Relaxed structures from a DFT study of In2O3 (Ia-3) with S on 4.17% of the O sites (1.9×10²¹ cm⁻³); periodic array of neutral dopants, at the undoped r2SCAN lattice

They can include metastable forms, forms that only their symmetry keeps from distorting, and reference structures, such as a clean host or a free molecule. Many lattices were held, and may come from another functional.

A doped cell (16 In, 23 O and 1 S atoms), relaxed in r2SCAN on the undoped crystal's lattice:
40
Lattice="-5.0784 5.0784 5.0784 5.0784 -5.0784 5.0784 5.0784 5.0784 -5.0784" pbc="T T T"
In 2.852 5.057 -2.568
O 4.041 3.586 -1.397
O 6.036 1.428 -1.336
O 3.629 6.386 -1.027
O 1.418 1.343 -0.891
In 5.054 4.938 -0.161
In 0.027 0.004 0.016
In 7.589 2.169 0.026
In 2.517 2.875 0.038
In 0.013 5.109 0.045
O 3.688 1.363 0.951
O 1.466 6.419 0.98
O -0.982 1.426 1.336
O 0.953 3.659 1.349
O 4.061 -1.355 1.386
O 1.332 -0.999 1.422
O 6.407 0.938 1.425
O 3.731 4.096 1.403
O -1.301 6.053 1.425
In 5.101 2.554 2.172
In 0.016 7.599 2.181
In 2.872 0.031 2.49
In 2.219 5.097 2.527
In -0.001 2.525 2.868
In 4.966 -2.412 3.123
O 1.35 0.971 3.56
O 6.411 -0.924 3.722
O 4.172 1.418 3.699
O 6.076 3.645 3.735
O -1.319 4.086 3.674
O 3.71 6.056 3.709
O 1.452 3.767 4.052
O 3.574 -1.264 4.197
In 2.691 2.281 4.918
In -2.507 2.86 5.091
In 0.012 5.062 5.082
O 1.412 -1.369 6.032
O 3.694 3.757 6.021
S 0.859 1.588 6.357
In 2.245 -0.028 7.655
